r²SCAN+rVV10 run on MgTe (No. 225) finished: volume = 26.0 Å³/atom; vs observed: MgTe (P63mc): volume = 32.42 Å³/atom (diffraction)
r2SCAN run on Mg3Cu2 (No. 213) finished: volume = 16.5 Å³/atom
r²SCANh run on Ti3Sn12TeO32 (No. 69) finished: volume = 11.8 Å³/atom
r²SCAN+rVV10 run on SrSnAs2 (No. 166) finished: volume = 26.2 Å³/atom
r2SCAN run on NiGaSn (No. 64) finished: volume = 16.8 Å³/atom
r2SCAN run on V2Mo2O7 (No. 2) finished: volume = 10.5 Å³/atom
r²SCAN+U run on layered LiCrO2 finished: volume = 8.7 Å³/atom; vs observed: volume = 8.76 Å³/atom (diffraction)
PBEsol run on Pd4In3Ge (No. 146) finished: volume = 16.9 Å³/atom
r2SCAN run on Zr11TiSn6 (P-31m) finished: volume = 21.9 Å³/atom
r²SCAN+rVV10 run on HgWSe2 (No. 187) finished: volume = 22.5 Å³/atom
r2SCAN run on Sr2Si5N8 (No. 62) finished: volume = 12.1 Å³/atom
r2SCAN run on Mg3ZnS4 (Pmn21) finished: volume = 21.9 Å³/atom
r²SCAN+rVV10 run on Bi4Mo2O11(O2) (No. 1) finished: volume = 14.4 Å³/atom
r2SCAN run on Tm3Pd3Ga8 (No. 71) finished: volume = 17.6 Å³/atom
r2SCAN run on Co12PdCu2 (No. 12) finished: volume = 11.2 Å³/atom
r2SCAN run on HfNi (No. 51) finished: volume = 15.9 Å³/atom